Computed values

LDA gives LuScO2Cl2 (P4mm) a theoretical bandgap of 3.83 eV.
PBE0 predicts that CSiO4 (P-3m1) has a theoretical bandgap of 4.14 eV.
HSE06@PBE gives defect chalcopyrite zinc gallium selenide (#82) (-1% biaxial strain in the (001) plane) a theoretical bandgap of 2.41 eV. In the lab, unstrained ZnGa2Se4 (defect chalcopyrite, I-4) shows a band gap of 2.2 eV (298 K, approximate).
GW (G0W0@PBE) predicts that 3C-silicon carbide (#216) has a theoretical bandgap of 2.17 eV. Experimentally, it has a band gap of 2.3 eV (3C, indirect).
GW (G0W0@PBE) predicts that aluminum antimonide has a theoretical bandgap of 1.74 eV. When AlSb (F-43m) is measured, the band gap is 1.58 eV (sphalerite, 300 K, indirect).
HSE06@PBE predicts that a sheet of Al5InTe3Se3 (+4% biaxial strain in its plane) has a theoretical bandgap of 1.82 eV.
LDA predicts that SiO2 (P6222) has a theoretical bandgap of 5.40 eV. When SiO2 (phase not stated) is measured, the band gap is 9.0 eV (300 K).
PBE gives Zn2SnGeO6 (R3) (+0.75% biaxial strain in the (0001) plane) a theoretical bandgap of 1.14 eV.
PBEsol gives Cl4 Cu1 Mn1 (#65) a theoretical bandgap of 0.00 eV.
r²SCAN gives scandium arsenide (#194) (started as NiAs type) a theoretical bandgap of 0.00 eV. In the lab, ScAs (Fm-3m) shows a band gap of 0 eV (metallic, no gap).
rev-vdW-DF2 gives F1 P1 Sb1 Tl1 (#160) (-1.5% uniaxial strain along [1-100]) a theoretical bandgap of 0.00 eV.
PBE gives HfO2 (Pca21) (+2% uniaxial strain along [100], other dimensions held) a theoretical bandgap of 4.40 eV. In experiments on unstrained HfO2 (phase not stated), the band gap is 5.8 eV (approximate).
HSE06 predicts that ZrWSSe3 (P3m1) has a theoretical bandgap of 0.00 eV.
PBEsol gives PbSi2N4 (Pm) (at 10 GPa) a theoretical bandgap of 0.66 eV.
mBJ+SOC predicts that tin dioxide (#180) (on the lattice of TiO2) has a theoretical bandgap of 4.50 eV. Experimentally, unstrained SnO2 (P42/mnm) has a band gap of 3.6 eV (300 K, optical).
PBEsol predicts that In1 O3 Sc1 (#160) has a theoretical bandgap of 2.22 eV.
HSE06@PBE gives LiAgCl2 (R-3m) a theoretical bandgap of 4.15 eV.
HSE06 gives a sheet of ScTeCl (+1.2% uniaxial strain in its plane, at right angles to a shortest lattice vector) a theoretical bandgap of 2.99 eV.
GW (G0W0@PBE) predicts that rock-salt silver chloride (+1.5% uniaxial strain along [001]) has a theoretical bandgap of 2.12 eV. As measured, unstrained AgCl (Fm-3m) has a band gap of 3.28 eV.
PBE predicts that Hf1 O4 Sn1 (#115) (on the lattice of HfTiO4) has a theoretical bandgap of 2.13 eV.
HSE06@PBE gives Al2 In1 P3 (#25) (-1.2% biaxial strain in the (010) plane) a theoretical bandgap of 2.10 eV.
GW (G0W0@PBE) gives Mo1 S2 Se2 W1 (#187) a theoretical bandgap of 1.12 eV. As measured, Mo1 S2 Se2 W1 (alloy, P63/mmc) has an optical gap of 1.74 eV (nanostructure, UV-Vis absorbance).
r2SCAN+D3(BJ) gives Bi6 Se5 Te1 (#156) (-1.5% biaxial strain in the (0001) plane, other dimensions held) a theoretical bandgap of 0.00 eV.
GFN1-xTB (tight binding) predicts that Ge1 Si1 (#8) (+2.4% uniaxial strain along [010], other dimensions held) (remark: doubtful: the gap is so narrow that the bands may be crossed or inverted) has a theoretical bandgap of 0.04 eV. Measurements on Si0.5Ge0.5 (alloy, amorphous) find an optical gap of 1.45 eV (film, hydrogenated a-Si,Ge:H, about 50 at.% Ge, glow discharge, Tauc plot).